First-principles data

We ran r²SCAN+rVV10 on K$_2$Cu$_7$Te$_6$ (R32) and found that its magnetization M is 0.00 μB per atom. We ran r2SCAN meta-GGA on Th3PdBe2Al3 (P-62m) and found that its mass density is 8.14 g/cm^3, its cohesive energy is 4.90 eV/atom and its N(E$_F$) is 0.496 per eV per atom. Experiment gives CsCuO (Ama2) a volume of 25.60 Å³/atom (diffraction). We ran r2SCAN meta-GGA on CsCuO (Pnma) and found that its atomic volume is 25.5 Å³/atom. We ran r2SCAN meta-GGA on SrZr(BO3)2 (R-3) and found that its E$_f$ is -3.17 eV/atom. When CsCl-type ScMg is calculated with r2SCAN meta-GGA (remark: the magnetic order is undecided), the E(lowest non-FM order) − E(FM) is -2 meV per magnetic atom. We ran r2SCAN meta-GGA on K$_2$Pt$_3$O$_4$ (R$\bar{3}$m) and found that its ε$_∞$ is 4.48, its wavenumber of the softest optical phonon is 55 cm-1, its highest Γ-point phonon frequency including LO–TO splitting is 602 cm-1 and its in-phase vibration frequency of K and its periodic replicas is 103 cm-1. We ran r2SCAN meta-GGA on Li2Ga3 (R-3m) and found that its magnetization M is 0.00 μB per atom. When ScSCl (Pmmn) is calculated with HSE06 hybrid DFT, the calculated band-gap energy is 3.07 eV. We ran r2SCAN meta-GGA on SnAgPm3S7 (P63, #173) and found that its static k value is 15.8. When WO3 (P21/c) is measured, the static permittivity is 300. We ran r2SCAN meta-GGA on WO3 (P63/m) and found that its static k value is 8.9. We ran rev-vdW-DF2 on KNa$_2$BN$_2$ (I4/mmm) and found that its mass density is 2.25 g/cm^3 and its formation energy ΔE$_{cp}$ relative to the most competing phases is -34 meV/atom. When MgNb2O3N2 (Cmcm) is calculated with r2SCAN meta-GGA, the magnetization M is 0.00 μB per atom. When Na$_2$BaOsH$_6$ (F$\bar{4}$3m) is calculated with r2SCAN meta-GGA, the magnetization M is 0.00 μB per atom. When K$_3$Pd$_3$H$_7$ (Pmmm) is calculated with r²SCAN+rVV10, the largest minus smallest principal plasma frequency is 5.72 eV. We ran r²SCAN, from the optical spectrum on SrIn$_4$ (I4/mmm) and found that its plasma frequency of the Drude term is 4.23 eV. When RbGeBr3 (R3c) is calculated with r2SCAN meta-GGA, the mass density is 3.64 g/cm^3, the formation energy ΔE$_{cp}$ relative to the most competing phases is 13 meV/atom and the cohesive energy is 2.91 eV/atom. When NaAgS (Cmcm) is calculated with a learned potential, Reuss's bound at 300 K, on a structure that the potential relaxed and DFT didn't, the Reuss bulk modulus at 300 K from a machine-learning interatomic potential is 23.2 GPa. When Cd$_3$(BO$_3$)As (R3c) is calculated with r2SCAN meta-GGA, the atomic volume is 15.4 Å³/atom. When Hg3GeF6 (Cmmm) is calculated with HSE06 hybrid DFT, the calculated band-gap energy is 1.97 eV. In the lab, CuInS2 (I-42d) shows a formation enthalpy of -0.5744 eV/atom. When chalcopyrite copper indium disulfide (I$\bar{4}$2d) is calculated with r2SCAN meta-GGA, the E$_f$ is -0.64 eV/atom. We ran r²SCAN+U on Li$_2$VO$_3$ (C2/m) and found that its atomic volume is 8.5 Å³/atom. We ran r²SCAN+rVV10 on RbCuS (Cmcm) and found that its atomic volume is 26.8 Å³/atom. When Hf2PdH2 (I4/mmm) is calculated with r2SCAN meta-GGA, the frequency of the highest optical mode at q = 0 neglecting LO–TO splitting is 1209 cm-1, the wavenumber of the softest optical phonon is 99 cm-1 and the vibrational frequency of H with all other atoms fixed is 1150 cm-1. We ran phonons alone in r²SCAN, at 300 K on VB2 (I41/amd) and found that its electron MFP at 300 K from r²SCAN is 6.0 nm.